DFT results

When wurtzite MgO [P6$_3$mc] is calculated with rigid-ion Morse (force field), the average volume per atom is 12.1 Å^3/atom. Experiment gives MgO (Fm-3m) a volume of 9.34 Å³/atom (diffraction).
When monoclinic FeCoNi$_2$ [Cm] is calculated with MACE-MPA-0 (machine-learned potential), the average volume per atom is 11.2 Å^3/atom.